With DFT (PBE), we obtain for lithium cobalt phosphate [I-4] a magnetic moment of 0.43 μB/atom. When LiCoPO4 (olivine, orthorhombic, Pnma) is measured, the saturation moment per atom is 0.5143 μB (along b, pulsed-field magnetization).
Calculations on K4NiFe2O6 [C2/m] with DFT (r2SCAN) yield a magnetic moment of 0.00 μB/atom.